Simulation summary

| compound | space group | case | theory | remark | result | experimental value |
|---|---|---|---|---|---|---|
| HgGaBr$_{4}$ | P$\bar{1}$ | under an applied pressure of 1.5 GPa | DFT (LDA) | - | calculated direct band gap 2.364 eV | - |
| NaAgCdGeSe$_{4}$ | I$\bar{4}$ | uniaxial [100] strain of +0.5% | DD-RSH-CAM | - | calculated direct band gap 2.332 eV | - |
| YLuTaAsO$_{8}$ | I$\bar{4}$m2 | - | LDA+U | - | calculated direct band gap 3.905 eV | - |
| ZnAl$_{2}$Se$_{4}$ | I$\bar{4}$2m | - | evGW0@PBEsol | - | calculated direct band gap 3.507 eV | ZnAl2Se4 (I-4): band gap 3.5 eV (single crystal, 298 K) |
| BaSr3Li4Sb4 | C2/m | - | GW (G₀W₀@r2SCAN) | - | calculated direct band gap 1.850 eV | - |
| KAg2YCl6 | R-3 | - | r2SCANh+SOC | - | calculated direct band gap 4.603 eV | - |
| Ga4Al3As3Sb4 | R3m | on the lattice of Ga4Al3P3Sb4 | DFT-HSE06 | - | calculated direct band gap 0.402 eV | - |
| CsKSe$_{6}$At$_{2}$ | R3 | - | DFT-r2SCAN | - | calculated direct band gap 1.563 eV | - |
| Cd3SnSe4 | I-42m | - | DFT-r2SCAN | - | calculated direct band gap 1.774 eV | - |
| wurtzite CdSe | P63mc | -1% biaxial strain in the (0001) plane | TASK | - | calculated direct band gap 2.064 eV | unstrained CdSe (hexagonal, P63mc): band gap 1.74 eV |
| ZrHgSe2 | R-3m | - | WC | - | calculated direct band gap 0.482 eV | - |
| Zn$_{3}$S$_{2}$Se | Cmc2$_{1}$ | - | DFT-HSE06 | - | calculated direct band gap 3.004 eV | - |
| Fr2RbK3H6 | Cm | - | DD-PBE0 | - | calculated direct band gap 4.660 eV | - |
| AlSbSiS | P3m1 | - | vdW-DF3-opt1 | - | calculated direct band gap 0.769 eV | - |
| LaVO$_{4}$ | P4/nbm | under an applied pressure of 3 GPa | DFT-r2SCAN | - | calculated direct band gap 2.978 eV | - |
| Mg3Cd3Se2Te4 | P3m1 | +1% biaxial strain in the (0001) plane, other dimensions held | LMBJ | - | calculated direct band gap 1.966 eV | - |
| InGa2AlAs4 | Amm2 | - | r2SCAN+D3(BJ)-ATM | - | calculated direct band gap 0.894 eV | - |
| ZnP2 | I4122 | on the lattice of CdP2 | DFT-HSE06 | - | calculated direct band gap 1.941 eV | unstrained ZnP2 (P41212): smallest direct gap 2.46 eV (optical spectra) |
| RaAuSeF | P4/nmm | -0.5% equibiaxial strain in (110) | DFT (LDA) | doubtful: the gap is so narrow that the bands may be crossed or inverted | calculated direct band gap 0.036 eV | - |
| Ba2Ag5LaSe5S | Cm | - | DD-RSH-CAM+SOC | - | calculated direct band gap 2.437 eV | - |
| Ba$_{2}$BiSbO$_{6}$ | R$\bar{3}$ | under an applied pressure of 2 GPa | r2SCAN+SOC | - | calculated direct band gap 3.106 eV | - |
| Sc$_{3}$CuO$_{6}$ | P$\bar{1}$ | ε$_{biax}$ = +3% in the (010) plane, all other strains zero | DFT-HSE06 | - | calculated direct band gap 2.260 eV | - |
| RbKLi2Te2 | P4mm | - | WC | - | calculated direct band gap 2.367 eV | - |
| MnAlSi | I4mm | - | DFT-HSE06 | - | calculated direct band gap 2.369 eV; Hill shear modulus 159.8 GPa; Hill-averaged Young's modulus 376.2 GPa; stiffness matrix element C11 360.0 GPa; stiffness matrix element C12 109.7 GPa; stiffness matrix element C13 124.3 GPa | - |